First-principles data

## AlNbO4 (space group I-4m2)
PBEsol results
remark: without LO-TO splitting
highest-frequency Γ mode without LO–TO splitting: 700 cm-1

## Rh3Ga2Al (space group P4/mmm), with the lattice vectors of Co3Ga2Al
HSE06 results
remark: without LO-TO splitting
highest-frequency Γ mode without LO–TO splitting: 466 cm-1

## V5Ni (space group Cmmm)
r2SCAN results
remark: without LO-TO splitting
highest-frequency Γ mode without LO–TO splitting: 306 cm-1

## KLaCs2I6 (space group R3)
PBEsol results
remark: without LO-TO splitting
highest-frequency Γ mode without LO–TO splitting: 135 cm-1

## Al5C3N (space group P63mc), +1% isotropic strain within the (0001) plane
PBEsol results
remark: without LO-TO splitting
highest-frequency Γ mode without LO–TO splitting: 864 cm-1
experiment: unstrained Al5C3N (P63mc): highest zone-centre phonon 855 cm⁻¹ (powder, Raman backscattering)

## HgZn3S2Se2 (space group Pm)
HSE06 results
remark: without LO-TO splitting
highest-frequency Γ mode without LO–TO splitting: 315 cm-1

## AuF (space group I41/amd)
PBEsol results
remark: without LO-TO splitting
highest-frequency Γ mode without LO–TO splitting: 440 cm-1

## LaAl (space group Pm-3m)
PET-OMAD-S (machine-learned potential) results
remark: without LO-TO splitting
highest-frequency Γ mode without LO–TO splitting: 190 cm-1

## AuCuGa2Se4 (space group I-4), with the lattice vectors of AuCuIn2Se4
PBEsol results
remark: without LO-TO splitting
highest-frequency Γ mode without LO–TO splitting: 201 cm-1

## cotunnite-type PbBr2
PBEsol results
remark: without LO-TO splitting
highest-frequency Γ mode without LO–TO splitting: 145 cm-1

## Sr2LaNbO6 (space group R-3), with the lattice vectors of Ba2LaNbO6
r2SCAN results
remark: without LO-TO splitting
highest-frequency Γ mode without LO–TO splitting: 710 cm-1

## SbClBr2 (space group P1)
r2SCAN+D3(BJ) results
remark: without LO-TO splitting
highest-frequency Γ mode without LO–TO splitting: 312 cm-1